At the WC level, a (11-20)-oriented ordered Sn0.25Si0.75 surface [R3m, no. 160] (4.0 Å slab, dangling bonds saturated with H) shows an electron affinity of 3.0 eV.

At the r²SCAN+D3(BJ)-ATM level, a (110)-oriented Ga2AlSb3 surface [C2221, no. 20] (11.6 Å thick) shows an electron affinity of 4.0 eV.

According to DFT-r2SCAN, neutral antisite magnesium on the tellurium sublattice (Mg(Te)) (next to 3 Mg and 1 Zn) in MgZn5Se3Te3 [P3m1, no. 156] (relative to the pure elements, supercell of 36 atoms) (remark: doubtful: it includes the strain energy of another functional's geometry) has a formation energy E_f of 4.4 eV.

According to DFT (LDA), an antimony-on-molybdenum substitution (Sb(Mo)) in TaMoS2Se2 [P-6m2, no. 187] (at a (0001) biaxial strain of -3% (ordered structure's axes), site fraction 1/4) (remark: doubtful: it includes the strain energy of another functional's geometry) has a ΔE_sub of 5.8 eV.

At the PET-MAD-S 1.6 (machine-learned potential) level, a (001)-oriented WMoC surface [P21/c, no. 14] (12.1 Å thick) shows an E_surf of 3.3 J/m2.

Experiment gives AlN (hexagonal, P63mc) a band gap of 6.0 eV. At the DFT-r2SCAN level, AlN [Fm-3m] shows a calculated band gap E_g of 5.6 eV.

According to DFT-r2SCAN, a (11-20)-oriented ordered In0.5Ga0.5Te surface [R-3m, no. 166] (4.2 Å thick) has an electron affinity of 4.8 eV.

According to DFT-r2SCAN, a neutral germanium vacancy defect (Vac(Ge)) (site 1 of 2) in ordered Ge0.375Si0.625 [Amm2, no. 38] (Ge-rich environment, 32 atoms per supercell) (remark: doubtful) has a formation energy E_f of 3.8 eV.

At the DFT (LDA) level, a 2D sheet of Ge3Sb6Se2STe9 (remark: doubtful: it includes the strain energy of another functional's geometry) shows an E_f of -0.1 eV atom⁻¹.

According to DFT (LDA), Al5GaPAs2Sb3 [Pm] has a m_e* of 0.18 m_0.

According to PET-OMat-S (machine-learned potential), GaAlPN [I212121] has an atomic volume of 15 Å³ per atom.

At the r²SCAN+D3(BJ) level, a neutral indium vacancy defect (Vac(In)) in Ag6InSn [P4/mmm, no. 123] (relative to the pure elements, supercell of 32 atoms) (remark: doubtful: it includes the strain energy of another functional's geometry) shows a formation energy E_f of 1.2 eV.

At the DFT-r2SCAN level, AlWRu [P3m1, no. 156] shows a N(E) within ~0.4 eV of E_F of 0.649 states/eV per atom.

According to DFT-PBE, K2WBr3Cl3 [Fmm2, no. 42] (remark: doubtful) has a N(E) within ~0.4 eV of E_F of 0.771 states/eV per atom.

Measurements on NbN (phase not stated) find a work function of 3.92 eV. According to PW91, a (11-20)-oriented WC-type NbN surface [P-6m2, no. 187] (5.9 Å thick) has a work function of 3.6 eV.

According to DFT-PBEsol, the (010) surface of PdAuSn8 [C222] (11.6 Å film) has an E_surf of 0.5 J/m2.

According to PBE+D3(BJ), a (110)-oriented film of SiO2 (around 12 angstroms thick, outermost oxygen swapped out for sulfur) has an ionization potential of 7.1 eV.

At the DFT-PBEsol level, an indium-on-gallium substitution (In(Ga)) in GaAlB2N4 [Cm, no. 8] (substituted fraction x = 1/4) shows a cell length a of 10.62 Å, a unit cell dimension b of 2.843 Å, a unit-cell parameter c of 5.071 Å, an average nearest-neighbor distance at the 4-coordinate dopant site of 2.014 Å and a relative change in mean atomic volume of 2.579 %.

At the DFT-r2SCAN level, a boron-on-carbon substitution (B(C)) (4-fold site) in WSiC2 [R3m, no. 160] (substituted fraction x = 1/14) shows a N(E) within ~0.4 eV of E_F of 0.357 states/eV per atom.

According to PET-MAD-S 1.6 (machine-learned potential), Zn5SSe4 [I-4m2] has a K_0 of 63 GPa.

At the DFT-PBEsol level, a (11-20)-oriented In2GaAl2As5 surface [R3m, no. 160] (4.1 Å thick) shows an electron affinity of 3.7 eV.

As measured, InN (P63mc) has a volume of 15.39 Å³/atom (diffraction). At the PET-MAD-S 1.6 (machine-learned potential) level, w-InN shows an atomic volume of 16 Å³ per atom.

At the DFT (LDA) level, a (11-20)-oriented film of ordered GaP0.5Sb0.5 (thickness: approx. 8 Å) shows an ionization potential of 5.2 eV.

According to DFT (LDA), ScLaBiAlO6 [R3, no. 146] has a density of 7.301 g/cm^3, an average nearest-neighbor distance of 2.011 Å, a cell length a of 5.486 Å, a unit-cell parameter c of 13.50 Å, an average bond length from Bi to its 6 closest atoms of 2.398 Å and an average bond length from La to its 6 closest atoms of 2.514 Å.

At the DFT-r2SCAN level, the (110) surface of antifluorite Mg2Sn [Fm-3m] (14.3 Å film) (remark: doubtful: it includes the strain energy of another functional's geometry) shows an E_surf of 0.7 J/m2.

According to PET-MAD-S 1.6+D3(BJ) (machine-learned potential), ScInAlN3 [Cm] has an E_f of -1.2 eV atom⁻¹.

According to DFT-PBEsol, Sr3As4 [Fdd2] has an E_f of -1.0 eV atom⁻¹.

According to PET-OMat-S (machine-learned potential), a neutral N vacancy (next to 3 Al and 1 Ga) in GaAlN2 [R3m] (28-atom cell, from the pure elements) has a formation energy E_f of 4.1 eV.

According to r²SCAN+D3(BJ), a scandium-on-molybdenum substitution (Sc(Mo)) (next to 4 S and 2 Te) in ordered MoTe0.75S1.25 [Cm, no. 8] (Sc doping level: 25%) has a cell length a of 26.75 Å, a unit cell dimension b of 3.299 Å, a unit-cell parameter c of 5.897 Å, an average nearest-neighbor distance at the 6-coordinate dopant site of 2.653 Å and a relative change in mean atomic volume of 3.475 %.

According to PET-OMat-S (machine-learned potential), a neutral germanium vacancy defect (Vac(Ge)) (site 6 of 6) in Ge6Si [C2/m, no. 12] (Si-rich environment, 56 atoms per supercell) has a formation energy E_f of 2.4 eV.

At the DFT-PBE level, a (110)-oriented ordered Sc0.5Al0.5N surface [P4/mmm, no. 123] (8.7 Å thick) shows an E_surf of 1.0 J/m2.

According to DFT-HSE06, a (11-20)-oriented GaAl4P3Sb2 surface [R3m, no. 160] (8.1 Å thick) has an electron affinity of 4.0 eV.